Computed values

r²SCAN run on tetragonal MgPd2Sn [I4/mmm] finished: magnetic moment per atom = 0.00 μB/atom
r²SCAN run on orthorhombic HgIn4Ni [Cmmm] finished: magnetic moment per atom = 0.00 μB/atom
r²SCAN run on tetragonal InSi2Y2 [P4/mbm] finished: magnetic moment per atom = 0.00 μB/atom
r²SCAN run on orthorhombic BrCaN6Rb [Cmmm] finished: mean atomic volume = 24.8 Å^3/atom
DD-r2SCANH with spin-orbit coupling run on dolomite-type B2MgO6Sn finished: energy by which the lowest direct gap exceeds the band gap with the DD-r2SCANH functional = 0.09 eV
PBEsol, for the best-conducting or the mean polarisation run on orthorhombic Ni2PSi [Pmn21], wavelength: 633, thickness: 10 (remark: above a zero of ε1 at 1.60 eV that is too damped to count) finished: lowest plasmon energy for the electric field along the most conductive direction or averaged over directions = 20.68 eV
r2SCAN+rVV10 with independent particles and HSE06's gap, where absorption reaches 1 per μm run on monoclinic F18Hg3Rb4Sn3 [C2/m] (remark: by direct transitions alone, 0.15 eV above the indirect gap) finished: photon energy at which the absorption coefficient reaches 1 μm⁻¹ = 3.56 eV
r²SCAN run on rhombohedral BH4K [R3m], without spin polarization finished: mean atomic volume = 13.7 Å^3/atom; vs expt.: BH4K (P42/nmc): volume = 12.01 Å³/atom (diffraction)
r2SCAN+rVV10 run on hexagonal Ge3La5N [P63/mcm] finished: formation energy with respect to competing phases = 21 meV per atom, DOS at the Fermi level = 0.14 per eV per atom
at 0 K, r2SCAN run on tetragonal Ba2O5Se [I4mm] finished: largest clamped electro-optic coefficient = 1.30 pm/V, clamped n³r/ε in the optimal direction (ε parallel to the applied field) = 0.68 pm/V, max. n³r^S = 7.1 pm/V
r²SCAN run on hexagonal Hg3Rb [P63/mmc] finished: magnetic moment per atom = 0.00 μB/atom
r2SCAN+D4 run on monoclinic Bi2CdO4 [C2/m] finished: mean atomic volume = 16.4 Å^3/atom; vs expt.: Bi2CdO4 (I41/amd): volume = 17.49 Å³/atom (293 K, diffraction)
r²SCAN run on rhombohedral BF3Lu2O3 [R32] (remark: without LO-TO splitting) finished: highest Γ-point phonon frequency = 1229 cm-1
GGA-PBEsol run on trigonal Al2GeLuSi [P3m1] finished: square-wire resistivity ρ (w = 8 nm, T = 300 K) = 17.9 μΩ-cm
r²SCAN run on Nd2TiO2Se3 [Cmcm] (remark: 4f moments left out) finished: magnetic moment per atom = 0.00 μB/atom
r²SCAN run on cubic perovskite CsCaCl3 [Pm-3m] (remark: without LO-TO splitting) finished: highest Γ-point phonon frequency = 267 cm-1
r²SCAN run on monoclinic BInO4Zn [C2/m] finished: electron density-of-states effective mass = 0.34 m₀, effective electron mass mn* in the direction of lowest mass = 0.33 m₀, maximum directional electron effective mass = 0.38 m₀, energy separation to the next conduction band at the CBM = 2.10 eV, DOS effective mass md* for holes = 4.43 m₀, hole effective mass in the lightest direction = 1.20 m₀
r²SCAN run on tetragonal ScZnZr [I4mm] finished: ρ = 5.49 g cm⁻³, formation energy with respect to competing phases = 49 meV per atom, atomisation energy per atom = 3.95 eV atom⁻¹, DOS at the Fermi level = 1.13 per eV per atom
r2SCAN, of the electrons alone, at long wavelengths run on NaAlS2 [Pna21] finished: refractive index anisotropy (Δn) = 0.008, RI = 1.945
r2SCAN+rVV10 run on orthorhombic MgRb2Te2 [Ibam] finished: computed Eg^dir = 3.00 eV
r2SCAN+rVV10 run on MgZrBr4Cl2 [C2] finished: magnetic moment per atom = 0.00 μB/atom
HSE run on tetragonal BeCN2 [I-4m2] finished: magnetic moment per atom = 0.00 μB/atom
HSE run on Y2ONCl [P3m1] finished: computed band gap = 3.99 eV
r²SCAN run on hexagonal AcAu2 [P6/mmm] finished: formation enthalpy = -0.92 eV atom⁻¹
r2SCAN with independent particles and HSE06's gap, at long wavelengths run on orthorhombic GeNa2S3 [Pnma], gap: HSE06, wavelength: 589, thickness: 500 finished: static refractive index in the independent-particle approximation = 2.06, independent-particle birefringence Δn in the long-wavelength limit = 0.042
r²SCAN run on TiBeP [P-62m] finished: formation enthalpy = -0.73 eV atom⁻¹
r²SCAN run on Li2CdTl [Fm-3m] finished: mean atomic volume = 19.0 Å^3/atom
GGA-PBEsol run on monoclinic Cu2LiO4Ta [C2/c] finished: ρ = 6.81 g cm⁻³
r2SCAN+rVV10 run on orthorhombic Ag2BaSe2 [Pnma] finished: ρ = 6.67 g cm⁻³, formation energy with respect to competing phases = -10 meV per atom, atomisation energy per atom = 3.84 eV atom⁻¹
GGA-PBEsol run on Zr2N [I41/amd] finished: electron-phonon resistivity at 300 K = 35.6 μΩ-cm
r²SCAN run on hexagonal ILa2Si [P63/mmc] finished: electron-phonon resistivity at 300 K = 42.8 μΩ-cm
the learned potential PET-MAD, at its own relaxed structure and not DFT's run on orthorhombic Ba2Ca2Hg [Immm] finished: MLIP-relaxed volume = 44.76 Å^3/atom, E_f (MLIP energies, MLIP-relaxed geometries) = -0.207 eV atom⁻¹, formation energy with respect to competing phases, with relaxations and energies from the same ML interatomic potential = 56 meV per atom